{"formula": "Mo₂TiS₆", "sg": "Cm, monoclinic", "case": "ultrathin sheet, 1 layer", "xc": "HISS", "ionization energy [eV]": 6.77}
{"formula": "CdBeSe₂", "sg": "Pna2₁, orthorhombic", "case": "(100) facet, 6.7 Å film", "xc": "DFT (PBEsol)", "ionization energy [eV]": 5.93}
{"formula": "PbBaCl₄", "sg": "P4/mmm, tetragonal", "case": "(101) facet, 8.2 Å film", "xc": "rSCAN", "ionization energy [eV]": 7.22}
{"formula": "SnPb₂S₂Se", "sg": "P3̄m1, trigonal", "case": "(112̄0) facet, 8.4 Å film", "xc": "BEEF-vdW", "ionization energy [eV]": 4.69}
{"formula": "zirconium(IV) selenide", "sg": "P6̄m2, hexagonal", "case": "ultrathin sheet, 2 layers", "xc": "DFT-LDA", "remark": "doubtful: the result may have an error that comes from the set-up or the analysis", "ionization energy [eV]": 5.71, "experiment": "ZrSe2 (P-3m1): ionisation energy = 6.12 eV (single crystal, (001) face, photoemission)"}
{"formula": "SnCu₂Cl₆", "case": "ultrathin sheet", "xc": "hybrid DFT (HSE06)", "ionization energy [eV]": 6.98}
{"formula": "MnAg₃F₇", "case": "(010) slab, about 11 Å thick (on the ordered crystal's own axes)", "xc": "vdW-DF2", "ionization energy [eV]": 6.37}
{"formula": "LaOAt", "case": "sheet", "xc": "DFT (PBEsol)", "ionization energy [eV]": 5.95}
{"formula": "TlSe-type InGaTe2", "sg": "I4/mcm", "case": "(100) surface, 8.3 Å film", "xc": "HISS", "ionization energy [eV]": 5.72}
{"formula": "Sc2Te3", "sg": "R-3c", "case": "(0001) surface, 6.6 Å film", "xc": "DFT-LDA", "ionization energy [eV]": 4.92}
{"formula": "Ga₄InAs₄Sb", "sg": "Imm2, orthorhombic", "case": "(010) facet, 8.3 Å film", "xc": "r2SCAN+D3(BJ)", "ionization energy [eV]": 4.82}
{"formula": "Zr₂N₂O", "sg": "I4/mmm, tetragonal", "case": "(101) facet, 11.3 Å film", "xc": "DFT-LDA", "ionization energy [eV]": 5.24}
{"formula": "boron monoselenide", "sg": "Fmm2, orthorhombic", "case": "ultrathin sheet, 3 layers", "xc": "r2SCAN+D3(BJ)", "ionization energy [eV]": 5.44}
{"formula": "RhAgRb₂Cl₆", "sg": "Fm3̄m, cubic", "case": "(110) facet, 7.0 Å film", "xc": "DFT (PBEsol)", "ionization energy [eV]": 5.85}
{"formula": "SiAsS", "sg": "P1̄, triclinic", "case": "ultrathin sheet, 1 layer", "xc": "HLE17", "ionization energy [eV]": 6.93}
{"formula": "copper trifluoride", "case": "bromine atom occupying a fluorine lattice site in a sheet, 1 in 24", "xc": "MS1", "remark": "doubtful", "ionization energy [eV]": 9.30}
{"formula": "HgAg₂GeSSe₃", "sg": "Cm, monoclinic", "case": "(010) facet, 4.1 Å film", "xc": "WC", "ionization energy [eV]": 5.59}
{"formula": "Al₂Si₂O₇", "sg": "C2/m, monoclinic", "case": "(010) facet, 12.2 Å film", "xc": "r2SCAN+D3(BJ)", "ionization energy [eV]": 7.74}
{"formula": "In2Ga2S3Te3", "case": "sheet", "xc": "HISS+SOC", "remark": "doubtful", "ionization energy [eV]": 5.64}
{"formula": "In₄P₃Sb", "sg": "R3m, rhombohedral", "case": "(112̄0) facet, 10.7 Å film", "xc": "DFT (r2SCAN)", "ionization energy [eV]": 5.05}
{"formula": "K₂HOBr", "sg": "P2₁/m, monoclinic", "case": "(100) facet, 6.3 Å film", "xc": "WC", "ionization energy [eV]": 4.50}
{"formula": "OsCs₂O₂F₄", "sg": "C2/m, monoclinic", "case": "(010) facet, 12.6 Å film", "xc": "HSEsol+SOC", "ionization energy [eV]": 6.18}
{"formula": "HgCd₂SSe₂", "sg": "P3m1, trigonal", "case": "(112̄0) facet, 10.6 Å film", "xc": "DFT-LDA", "ionization energy [eV]": 5.63}
{"formula": "Cs2PbBr4", "sg": "C2/m", "case": "(100) surface, 6.2 Å film", "xc": "HISS+SOC", "ionization energy [eV]": 5.88}
{"formula": "Cs₃F₂Cl", "sg": "P3̄m1, trigonal", "case": "(112̄0) facet, 11.0 Å film", "xc": "DFT (r2SCAN)", "ionization energy [eV]": 5.36}
{"formula": "Ca₅S₄Se", "sg": "C2/m, monoclinic", "case": "(010) facet, 6.0 Å film", "xc": "DFT (r2SCAN)", "ionization energy [eV]": 4.17}
{"formula": "GaIn₂As₃", "sg": "C222₁, orthorhombic", "case": "(110) facet, 5.7 Å film", "xc": "DFT (r2SCAN)", "ionization energy [eV]": 4.58}
{"formula": "NaCsPH", "sg": "P3m1, trigonal", "case": "(112̄0) facet, 5.1 Å film", "xc": "optB86b-vdW", "ionization energy [eV]": 2.22}
{"formula": "Hf2SSe3", "case": "sheet", "xc": "hybrid DFT (HSE06)", "ionization energy [eV]": 6.23}
{"formula": "mercury(II) selenide", "sg": "Pmn2₁, orthorhombic", "case": "(100) facet, 7.9 Å film", "xc": "DFT (PBEsol)", "remark": "doubtful: a label or description may not fit the structure that was computed", "ionization energy [eV]": 5.06, "experiment": "HgSe (F-43m): ionisation energy = 5.8 eV (photoelectric threshold)"}
{"formula": "SnLa₂Se₅", "sg": "Pbam, orthorhombic", "case": "(100) facet, 8.1 Å film", "xc": "DFT (PBEsol)", "ionization energy [eV]": 5.79}
{"formula": "CoAs2O6", "sg": "P-31m", "case": "(10-11) surface, 6.1 Å film", "xc": "r2SCAN+rVV10", "remark": "not the ground state", "ionization energy [eV]": 6.90}